First-principles data

Nb3Cl7 (space group Cmce)
functional: r2SCAN+rVV10
theoretical density: 3.84 g cm⁻³
energy relative to competing phases: -11 meV per atom
cohesive energy E_c: 4.55 eV/atom
measured: density = 3.78 g/cm³

DyNi2Ga (space group Pna21)
functional: r²SCAN
remark: 4f moments left out
magnetic moment: 0.00 Bohr magnetons per atom

Ba6Ni5O15 (space group R32)
functional: Meep, on r2SCAN with the gap of HSE06
dense L/S contrast of the mask: 100 %
mask ΔBF between two pitches: 9.5 nm

SbO2F (space group Cc)
functional: TASK
calculated direct–fundamental bandgap difference (TASK): 0.06 eV

rock-salt hafnium carbide (space group Fm-3m)
functional: r2SCAN+rVV10
formation energy from the elements: -1.12 eV/atom
measured: formation enthalpy = -225.9 kJ/mol (cubic, 298 K)

Gd2CuO4 (space group I4/mmm)
functional: r²SCAN
magnetic moment: 0.00 Bohr magnetons per atom

diniobium carbide(111) surface (space group Pbcn)
functional: r²SCAN
WF: 3.46 eV

manganese(II,III) oxide (space group I41/amd)
functional: r²SCAN
lowest optical phonon frequency ω_opt(Γ): 120 1/cm

CdBeSe2 (space group Pna21)
functional: Boltzmann equation in r2SCAN
relative coherence contribution to the lattice thermal conductivity at room temperature (BTE, r2SCAN): 1.82 %
κ_ph anisotropy ratio (max/min, 300 K, r2SCAN-BTE): 1.17
smallest principal value of the lattice thermal conductivity tensor at room temperature from the Boltzmann transport equation with r²SCAN: 6.08 W/mK
average frequency-normalised phonon linewidth at room temperature (Boltzmann transport, r2SCAN): 0.95 %
isotropic average of the lattice thermal conductivity at room temperature at the r2SCAN level: 6.6 W/mK

CaPr2Cu4P4 (space group P-3m1)
functional: r²SCAN
T_vis (daylight, 200 nm thick film): 0.00 %
localized surface plasmon resonance quality factor −ε_1/ε_2 at 555 nm: 0.00
reflectivity at 555 nm: 46 %
555 nm reflectivity contrast between light polarizations: 8 points

Ti2S (space group Pnnm)
functional: r²SCAN
average volume per atom: 14.6 Å3/atom
measured: volume = 14.72 Å³/atom (diffraction)

Na4CuO3 (space group Cc)
functional: Boltzmann equation in r2SCAN+U
remark: without scattering by spins
r2SCAN+U Boltzmann-transport phonon thermal conductivity anisotropy factor (highest/lowest direction) at room temperature: 1.23
lowest directional κ_L at room temperature (r2SCAN+U, phonon BTE): 1.04 W/mK
orientation-averaged phonon thermal conductivity at room temperature from r²SCAN+U Boltzmann transport calculations: 1.16 W/mK
mean phonon thermal conductivity κ_ph at room temperature and 50 nm grain size calculated using r2SCAN with a Hubbard U correction: 1.1 W/mK

GaAlAsP (space group R3m)
functional: AMSET without the carriers' screening of phonons (r2SCAN's bands fitted to HSE06's, with spin-orbit coupling)
p-type carrier mobility at 600 K computed with AMSET: 66 cm²/(V s)
(S²σ)_max for hole doping (AMSET, T = 600 K): 30.5 μW/(cm K²)
thermoelectric power from AMSET for 10¹⁹ holes/cm³ at 600 K: 390 uV/K
dimensionless figure of merit at 600 K, optimized over hole concentration, for an assumed phonon thermal conductivity: 0.89
hole drift mobility along the second-best axis at T = 600 K from AMSET: 80 cm²/(V s)
polar optical phonon scattering rate of holes in the pure crystal at 600 K: 40.9 per ps

HgSn2Bi2 (space group I4/mmm)
functional: r2SCAN+rVV10
average volume per atom: 34.9 Å3/atom

Al2GeTe (space group I-42d)
functional: evGW0 from r2SCAN
lowest direct quasiparticle bandgap at the evGW₀ level: 1.93 eV

Zn2TeS (space group R3m), temperature: 300, grain: 20, mass of: Zn, mass: 24.3
functional: Boltzmann equation in r2SCAN+rVV10, with Zn's mass set to 24.3
relative coherence contribution to the lattice thermal conductivity at room temperature (BTE, r2SCAN, one element's mass changed): 0.75 %
Γ_4ph/Γ_total of heat-carrying phonons at room temperature (r2SCAN, BTE, mass of one element changed): 14.4 %
phonon mean free path at 50% cumulative lattice thermal conductivity at room temperature (BTE, r2SCAN, one element's mass changed): 71.6 nm
BTE-calculated LTC along the a axis at room temperature using r2SCAN with one element assigned a different mass: 14.47 W/mK
r2SCAN lattice thermal conductivity κ_lat in the b direction at room temperature from the Boltzmann transport equation with one element's mass altered: 14.47 W/mK
κ_ph ∥ c (300 K, phonon BTE, DFT-r2SCAN, modified mass for one element): 11.13 W/mK